DFT results

## rhombohedral Sc2LaAlO6 (scandium lanthanum aluminum oxide) (space group R3), with the lattice vectors of Sc2InAlO6
PBEsol results
calculated smallest valence-to-conduction band gap at the same k-point: 4.472 eV

## WMoS3Se, ultrathin sheet, uniaxial strain ε_yy = +1.6%, y in-plane and ⊥ shortest lattice vector
GLLB-SC results
calculated smallest valence-to-conduction band gap at the same k-point: 2.142 eV

## rhombohedral InGaPSb (space group R3m)
r2SCAN0 results
calculated smallest valence-to-conduction band gap at the same k-point: 1.259 eV

## trigonal MgZn3O4 (magnesium zinc oxide) (space group P3m1), -1% equibiaxial strain in (0001)
PBE results
calculated smallest valence-to-conduction band gap at the same k-point: 1.132 eV
experimental value: MgZn3O4 (alloy, P63mc): band gap 3.83 eV (film, optical absorption)

## monoclinic Mg4SSe3 (space group Pm), uniaxially strained by -3.6% along [001], zero transverse strain
HSE06@PBE results
calculated smallest valence-to-conduction band gap at the same k-point: 3.811 eV

## orthorhombic BaSrCdO3 (barium strontium cadmium oxide) (space group Imm2)
PBE results
calculated smallest valence-to-conduction band gap at the same k-point: 0.876 eV

## wurtzite GaN
GW (G₀W₀@LDA) results
calculated smallest valence-to-conduction band gap at the same k-point: 3.246 eV
experimental value: band gap 3.39 eV (300 K)

## W3MoS8 (tungsten molybdenum sulfide), ultrathin sheet, +2% in-plane uniaxial strain perpendicular to the shortest lattice vector, other dimensions fixed
HSE06@PBE results
calculated smallest valence-to-conduction band gap at the same k-point: 2.263 eV

## tetragonal ScZnAlC2 (scandium zinc aluminum carbide) (space group P-4m2)
PBE results
calculated smallest valence-to-conduction band gap at the same k-point: 0.627 eV

## trigonal HfSSe (space group P3m1), -1% equibiaxial strain in (0001)
PBE+D3(BJ) results
calculated smallest valence-to-conduction band gap at the same k-point: 1.458 eV

## rhombohedral LiBiTiSnO6 (space group R3), uniaxial [11-20] strain of +0.75%
HSEsol results
calculated smallest valence-to-conduction band gap at the same k-point: 3.607 eV

## monoclinic Na2H2OTe (space group Pm)
LDA results
calculated smallest valence-to-conduction band gap at the same k-point: 1.659 eV